Calculated properties

crystal; space group; system; method; volume per atom [A^3/atom]; experiment
AuAg2Sn; Amm2; -; MACE-MPA-0 (machine-learned potential); 19.6; -
HfZrO4; P-4m2; -; PET-OMat-S+D3(BJ) (machine-learned potential); 11.2; -
Te-I; -; -; PET-OMat-S (machine-learned potential); 35.2; volume 33.99 Å³/atom (diffraction)
Bi2RuAlO6; Pmm2; -; PBE; 12.3; -
SiO2; P6_222; uniaxial strain ε = +0.75% along [1-100]; non-SCC DFTB (tight binding); 13.1; unstrained SiO2 (P6222): volume 13.23 Å³/atom (diffraction)
GaAl2B2As5; Imm2; uniaxial strain ε = -2% along [100]; PBEsol; 18.5; -
TiRuO4; P-421m; -0.5% uniaxial strain along [001]; PBE; 10.6; -
InGe; I-4m2; -; r2SCAN; 22.6; -
MgFeO3; R-3; uniaxial strain ε = +1% along [0001]; PBEsol; 9.5; -
Na2Te; P6_3/mmc; -; MACE-MPA-0 (machine-learned potential); 28.1; Na2Te (Fm-3m): volume 32.60 Å³/atom (diffraction)
CuAgIn5Sn; P4mm; at 1 GPa; SevenNet-0 (machine-learned potential); 23.2; -
SnSi7; P3m1; uniaxial strain ε = +1.2% along [0001]; SCAN; 21.8; -
Sb2Ga2PAs3; R3m; -; PBEsol; 26.3; -
SiC; P3m1; (0001) plane strained biaxially by +1.5%; PET-OMat-S (machine-learned potential); 10.8; unstrained SiC (R3m): volume 10.35 Å³/atom (diffraction)
CaPbTi2O5Se; Amm2; -; PBE; 15.9; -
Ta2VN3; P-6; +0.8% uniaxial strain along [1-100]; PBEsol; 10.6; -
HfZrTiN3; Imm2; -1.5% uniaxial strain along [100]; PBEsol; 10.8; -
TaNbC2; Imm2; -; PET-MAD-S 1.6 (machine-learned potential); 11.6; -
SrNi2As2; I4/mmm; -; PBE; 18.4; -
GaAl2As3; P3m1; -; PET-OMat-S (machine-learned potential); 23.6; -
Pb2ZrTiO6; Amm2; -; SevenNet-l3i5+D3(BJ) (machine-learned potential); 14.0; -
ScGaN2; P3m1; -; PBEsol; 12.8; -
half-Heusler LuNiSb; F-43m; -; PBEsol; 19.7; volume 20.04 Å³/atom (diffraction)
scheelite-type SrWO4; -; at 4 GPa; PBEsol; 13.8; -